First-principles data

When CoAuTl2Al2 (R-3m) is calculated with PBE, the average volume per atom is 22 Å³/atom.

When Pb2O3 (lead sesquioxide) (P2_1/c) (uniaxially strained by +2.4% along [100]) is calculated with PBEsol, the average volume per atom is 16 Å³/atom. Experimentally, unstrained Pb2O3 (P21/c) has a volume of 15.28 Å³/atom (diffraction).

When Ba3SrNb2O9 (P-3m1) (+3% biaxial strain in the (0001) plane) is calculated with LDA, the me* is 0.68 m_e.

When ordered Sc0.5In0.5N (R-3m) is calculated with TPSS, the calculated minimum direct energy gap is 2.364 eV.

We ran SevenNet-l3i5 (machine-learned potential) on SnZrSe3 (R3m) and found that its average volume per atom is 31 Å³/atom.

We ran PET-OMat-S (machine-learned potential) on K2TaNbO6 (P4/mmm) (uniaxially strained by +2.4% along [001]) and found that its lowest Γ-point phonon frequency excluding acoustic modes (imaginary reported as negative) is -266.7 cm-1.

We ran GFN1-xTB (tight binding) on Al4PAs2Sb (Pm) (remark: without LO-TO splitting) and found that its ω_max(Γ) is 422 cm-1.

When SbFeCTe (Pmn2_1) (same cell size and shape as RuFeCTe) is calculated with PBEsol, the ⟨dNN⟩ is 2.076 Å and the mean distance between the antimony site and the 3 closest atoms is 2.031 Å.

When NaLaSn2O6 (P4/mmm) (pressurized to 12 GPa) is calculated with PET-OMAD-S (machine-learned potential), the bulk modulus B0 is 207 GPa.

We ran PBE+D3(BJ) on MgZn3S3Te (P3m1) and found that its hole effective mass mh* harmonically averaged over directions is 0.289 m_e.

When LiGaSe2 (LGSe) (I-42d) is calculated with PBEsol, the me* is 0.23 m_e.

We ran LDA on WRuN (P4/nmm) (uniaxially strained by +2.4% along [100]) and found that its DOS within ~0.2 eV of EF is 0.706 states/eV per atom.

When BaNi4Sn2 (I4/mcm) is calculated with PBE, the cell parameter a is 8.051 Å and the lattice parameter c is 7.786 Å.

We ran PBE on Fe4Zn13Si4 (F-43m) and found that its maximum site-projected spin moment is 0.000 Bohr magnetons.

When GeSiCSn (P3m1) (uniaxially strained by -1.6% along [11-20]) is calculated with PBE, the average volume per atom is 19 Å³/atom.

We ran PBEsol on D022 tantalum trialuminide (I4/mmm) (pressurized to 8 GPa) and found that its ρλ along the c-axis is 42.81 10⁻¹⁶ Ω m².